{"formula": "FeCuZn6", "sg": "P4/mmm, #123", "xc": "HSE06 hybrid DFT", "remark": "not the ground state", "calculated band gap [eV]": 0.0}
{"formula": "Ti2W2CN", "sg": "I-4m2, #119", "xc": "SevenNet-l3i5 (machine-learned potential)", "remark": "without LO-TO splitting", "top optical phonon [cm-1]": 673}
{"formula": "MgCd2HgSe4", "sg": "P3m1, #156", "xc": "HSE06 hybrid DFT", "calculated band gap [eV]": 1.2}
{"formula": "MgAg2Sn", "sg": "P4/mmm, #123", "xc": "r2SCAN meta-GGA", "volume [Å³/atom]": 19}
{"formula": "VAu5", "sg": "P2/m, #10", "xc": "vdW-DF-cx", "density of states within about 0.4 eV of the Fermi level [states/eV per atom]": 0.694, "largest spin moment on one atom [μB]": 2.314}
{"formula": "SrSnTeO6", "sg": "P312, #149", "xc": "DFT (PBEsol)", "lowest optical phonon at the zone centre (negative if imaginary) [cm⁻¹]": 124.3, "mean electronic relative permittivity": 3.522, "mean lattice thermal conductivity at 300 K [W/(m K)]": 6.793, "lattice thermal conductivity across the c axis at 300 K [W/(m K)]": 8.387, "lattice thermal conductivity along the c axis at 300 K [W/(m K)]": 3.606, "mean lattice thermal conductivity at 300 K with a single isotope of each element [W/(m K)]": 6.882}
{"formula": "Cu2ZnCl4", "sg": "P-42m", "xc": "DFT-LDA", "elastic Debye temperature [K]": 225.1}
{"formula": "Cu2CdSiS4", "sg": "Pmn21, #31", "measured": "a = 7.609, b = 6.481, c = 6.249 Å (single crystal, 296 K, single-crystal XRD, on the paper's own axes), density = 4.258 g/cm³ (wurtz-stannite, 300 K, X-ray)", "xc": "r2SCAN meta-GGA", "lattice constant a [Å]": 7.611, "lattice constant b [Å]": 6.440, "lattice constant c [Å]": 6.239, "density [g/cm³]": 4.299, "mean distance to the nearest neighbour [Å]": 2.230, "shortest distance from Cu to its first shell of neighbours [Å]": 2.292}
{"formula": "WNbZrSnS8", "sg": "P-1, #2", "xc": "DFT (PBEsol)", "lowest optical phonon at the zone centre (negative if imaginary) [cm⁻¹]": 47.48}
{"formula": "Ga2O3", "sg": "R3m", "measured": "Ga2O3 (C2/m): volume = 10.44 Å³/atom (273 K, diffraction)", "xc": "LAK", "volume [Å³/atom]": 11}
{"formula": "SrPd2Sb", "sg": "R-3m, #166", "xc": "PET-OMAD-S (machine-learned potential)", "bulk modulus [GPa]": 61}
{"formula": "TiMo2AlC2", "sg": "P63/mmc", "xc": "DFT-LDA", "energy of formation [eV/atom]": -0.5}
{"formula": "ordered Sr0.25Ca0.75S", "sg": "Cmmm, #65", "xc": "PET-MAD-S 1.6 (machine-learned potential)", "volume [Å³/atom]": 24}
{"formula": "BaCaF2", "sg": "R-3m", "xc": "SOGGA", "bulk modulus [GPa]": 41}
{"formula": "Sc3TiIr4", "sg": "P4/mmm, #123", "xc": "AM05", "density of states within about 0.2 eV of the Fermi level [states/eV per atom]": 0.448}
{"formula": "RuIr", "sg": "P4/nmm, #129", "xc": "SevenNet-0 (machine-learned potential)", "volume [Å³/atom]": 14}